r2SCAN+U+rVV10 predicts that trigonal V2TeO8 in P-3 has a net spin moment of 0.00 μ_B/atom.

r²SCAN gives the (0 1 1) face of triclinic Ga27As25N2 in P1 (remark: may be polar) a surface energy of 0.89 J m-2.

r²SCAN gives tetragonal Ca4AgTe5 in I4/m an E_form of -1.46 eV atom⁻¹.

GGA-PBEsol gives monoclinic TiVGeSi3 in C2 a crystallographic density D_x of 5.24 g cm⁻³, an E_hull (compound itself excluded from the hull) of 55 meV per atom and a DOS(E_F) of 0.33 per eV per atom.

r2SCAN+rVV10 gives hexagonal TbZrB4 in P6/mmm (remark: 4f moments left out) a net spin moment of 0.00 μ_B/atom.

r²SCAN predicts that tetragonal Lu2Mg5O8 in I4/mmm has a cell volume per atom of 11.2 Å^3/atom.

r²SCAN gives orthorhombic Ta3Co6Ga2Al in Immm a net spin moment of 0.50 μ_B/atom.

HSE gives orthorhombic V2O5 in Pnma a computed smallest direct gap of 3.78 eV. As measured, V2O5 (Pmmn) has a smallest direct gap of 2.3 eV (powder, diffuse reflectance).

r²SCAN gives tetragonal Ti2V2WCd3 in P4/mmm a shear modulus μ of 33 GPa and an E-modulus of 90 GPa.

r2SCAN+rVV10 gives orthorhombic NbPdTe5 in Cmcm a cell volume per atom of 28.0 Å^3/atom.

r2SCAN+rVV10 gives triclinic Na7Cu2Ag2TlAs4 in P1 a cell volume per atom of 21.7 Å^3/atom.

r²SCAN predicts that cubic BaPbHf2O6 in Fm-3m has a cell volume per atom of 14.3 Å^3/atom.

r2SCAN+U predicts that orthorhombic ScVO3 in Pnma has an E_form of -3.20 eV atom⁻¹.

r2SCANh gives rhombohedral Ge4TeSe3 in R3m a computed smallest direct gap of 0.94 eV, a crystallographic density D_x of 5.11 g cm⁻³ and an E_hull (compound itself excluded from the hull) of 93 meV per atom.

GGA-PBEsol predicts that the (3 3 1) face of cubic CoRhGa2 in Fm-3m has an E_vac − E_F of 4.79 eV.

r²SCAN predicts that tetragonal ScV4C4 in I4/m has a cell volume per atom of 10.8 Å^3/atom.

HSE gives monoclinic Ca2Nd2Mn2O9 in P2_1/c (remark: 4f levels left out) a computed smallest direct gap of 3.99 eV.

r²SCAN gives alpha-Mg2C3 a crystallographic density D_x of 2.24 g cm⁻³, an E_hull (compound itself excluded from the hull) of 59 meV per atom and a cohesive energy of the solid of 5.19 eV atom⁻¹. When it is measured, the density is 2.21 g/cm³ (X-ray density).

r2SCAN+rVV10 gives GdCd7Zn8GeTe7Se8 in R3m a cell volume per atom of 28.2 Å^3/atom.

GGA-PBEsol predicts that tetragonal Mg2CdF6 in P4_2/mnm has a shear modulus μ of 36 GPa and an E-modulus of 96 GPa.

r2SCAN+U predicts that monoclinic AlWO4 in C2/m has an E_form of -2.67 eV atom⁻¹.

r²SCAN predicts that rhombohedral Hf2TaNbC4 in R-3m has a crystallographic density D_x of 11.97 g cm⁻³, an E_hull (compound itself excluded from the hull) of 0 meV per atom, a cohesive energy of the solid of 8.10 eV atom⁻¹ and a DOS(E_F) of 0.28 per eV per atom.

r²SCAN predicts that the (001) surface of Ta3Nb4B4C4 in Immm (remark: on (001), O next to Nb, H to C) has an E_FS(H2O dissociation, adjacent fragments, r²SCAN) of -0.24 eV.

r²SCAN gives V(O)^× in tetragonal Nb4O5 in P4_2/nmc (under oxygen-rich conditions) a defect formation enthalpy ΔH_f of 4.52 eV.

r²SCAN gives rhombohedral LiMgHf3N4 in R3m an E_form of -1.44 eV atom⁻¹.

HSE gives monoclinic LiMg4InS6 in C2/m a computed smallest direct gap of 3.02 eV, a computed fundamental gap including spin–orbit effects of 2.93 eV, a crystallographic density D_x of 3.18 g cm⁻³ and an E_hull (compound itself excluded from the hull) of 37 meV per atom.

r²SCAN gives LiNi8Ga3O16 in Pm a compression modulus of 202 GPa.

r²SCAN gives monoclinic Zn21NiIn2Te24 in Pm a cell volume per atom of 28.9 Å^3/atom.

r²SCAN gives tetragonal FeNi2 in I4/mmm a compression modulus of 204 GPa.

r²SCAN predicts that cubic Th3Pt3Sb4 in I-43d (elements: metals) has a minimum anti-site pair energy of 5.31 eV.

r²SCAN gives Ni6O5 in P4/mmm a crystallographic density D_x of 7.06 g cm⁻³, an E_hull (compound itself excluded from the hull) of 46 meV per atom, a cohesive energy of the solid of 4.84 eV atom⁻¹ and a DOS(E_F) of 0.07 per eV per atom.

r²SCAN gives Y2AlSiO5N in C2 an E_form of -3.22 eV atom⁻¹.